{"formula": "Co2CsP2", "sg": "I4/mmm, No. 139", "case": "+0.8% [001] uniaxial strain", "xc": "HSE", "volume per atom [Å³ per atom]": 19.3}
{"formula": "AgAu3Cs4", "sg": "Pmm2, No. 25", "xc": "MACE-MPA-0 (machine-learned potential)", "volume per atom [Å³ per atom]": 43.7}
{"formula": "Ag3O2", "sg": "R-3m", "xc": "DFT-LDA", "volume per atom [Å³ per atom]": 15.2}
{"formula": "Hf2S2Se2Te2Zr", "sg": "C2/m, No. 12", "xc": "r²SCAN+D3(BJ)", "volume per atom [Å³ per atom]": 26.3}
{"formula": "RbMg4P2Bi", "sg": "P4/mmm", "xc": "GGA-PBEsol", "volume per atom [Å³ per atom]": 26.9}
{"formula": "GeO8Zn6", "sg": "Fm-3m, No. 225", "xc": "GGA-PBEsol", "volume per atom [Å³ per atom]": 10.2}
{"formula": "NbNi4", "sg": "I4/m, No. 87", "xc": "GGA-PBEsol", "volume per atom [Å³ per atom]": 11.6}
{"formula": "TiS3", "sg": "Cmcm", "case": "-0.75% biaxial strain in the (010) plane", "xc": "DFT-LDA", "volume per atom [Å³ per atom]": 17.3, "measured": "unstrained TiS3 (P21/m): volume = 18.12 Å³/atom (293 K, diffraction)"}